DFT results

Calculations on AcInS2 [P21/m] with HSE06 yield a calculated energy band gap of 2.10 eV.
Calculations on RuSe2 [C2/m] (shear strain of +3.6% between the [001] and [010] directions) with optB88-vdW yield a calculated energy band gap of 0.21 eV. In experiments on unstrained RuSe2 (Pa-3), the band gap is 0.76 eV (single crystal, optical absorption).